DFT results

BaIr2Sn5 (Immm) was studied in DFT (r2SCAN), where its volume equals 25.3 Å³ per atom.
Within PET-OMAD-S (machine-learned potential), LuMgSn2 (P4/nmm) is found to have a volume of 23.7 Å³ per atom.
PtNi (R-3m) (spins alternating (10-11) planes) was studied in DFT-PBEsol, where its volume equals 12.9 Å³ per atom.
InSb₂Se₄ (C2/m, No. 12) (C2/m ordering, 40% unlike pairs) was studied in r²SCAN+D3(BJ), where its volume equals 26.2 Å³ per atom.
Zn₂Sb₂O₇ (C2/m, No. 12) (+2.4% uniaxial deformation along [001]) was studied in hybrid DFT (HSE06), where its volume equals 14.7 Å³ per atom.
Within SevenNet-l3i5 (machine-learned potential), SnTe (F4̄3m, No. 216) is found to have a volume of 47.0 Å³ per atom. Measurements on SnTe (Fm-3m) find a volume of 31.45 Å³/atom (diffraction).
Within r²SCAN+rVV10, alpha-MoO3 (Pnma) (-0.8% biaxial strain in the (100) plane) is found to have a volume of 12.2 Å³ per atom. When unstrained MoO3 (Pnma) is measured, the volume is 12.68 Å³/atom (diffraction).
Within rev-vdW-DF2, SO2 (Aea2) (at 2 GPa) is found to have a volume of 15.2 Å³ per atom. Experimentally, SO2 (Aea2) at ambient pressure has a volume of 18.45 Å³/atom (143 K, diffraction).
Pt2HfGe2 (I4/mmm) was studied in MS0, where its volume equals 16.9 Å³ per atom.
Within hybrid DFT (HSE06), Rb₂TeO₂F₄ (I4/m, No. 87) (remark: doubtful: two programs disagree under PBEsol) is found to have a volume of 20.0 Å³ per atom.
Nb2BiS6 (C2/m) (-1.5% biaxial strain in the (001) plane) was studied in DFT (r2SCAN), where its volume equals 23.2 Å³ per atom.
Within DFT-PBEsol, Al₂Fe₆N (P4/mmm, No. 123) is found to have a volume of 10.7 Å³ per atom.
Within DFT-PBEsol, NiIr₂Ru₅ (R3̄m, No. 166) is found to have a volume of 13.6 Å³ per atom.
IrSiP (Pmn2₁, No. 31) (under biaxial strain of +0.75% in the (010) plane) was studied in DFT (r2SCAN), where its volume equals 15.4 Å³ per atom.
Within hybrid DFT (HSE06), AuGe₄GaSb₄ (P2, No. 3) (under 3 GPa) is found to have a volume of 22.1 Å³ per atom.
Within DFT-PBEsol, Zn₅Ag (Cmmm, No. 65) (under biaxial strain of +1.2% in the (001) plane) is found to have a volume of 14.5 Å³ per atom.
Within AM05, Hg₄PbTe₅ (I4̄m2, No. 119) is found to have a volume of 36.4 Å³ per atom.
SnGaPt₆ (Fm3̄m, No. 225) was studied in PET-MAD-S 1.6 (machine-learned potential), where its volume equals 15.6 Å³ per atom.
BiNaS₂ (R3̄m, No. 166) was studied in PET-OMat-S (machine-learned potential), where its volume equals 24.4 Å³ per atom.
Within DFT-PBEsol, V₂HfN₃ (P2₁/m, No. 11) is found to have a volume of 9.6 Å³ per atom.
Within DFT-PBEsol, NiCuRb₂Cl₆ (P3̄m1, No. 164) (remark: doubtful) is found to have a volume of 23.6 Å³ per atom.
Rb4Mg2SnSi (Amm2) was studied in LAK, where its volume equals 40.8 Å³ per atom.
Hf₂Si (I4/mcm, No. 140) (+3% uniaxial deformation along [100]) was studied in OFR2, where its volume equals 18.5 Å³ per atom.
Within HSEsol, GaCu₈ (I4/mmm, No. 139) is found to have a volume of 11.8 Å³ per atom.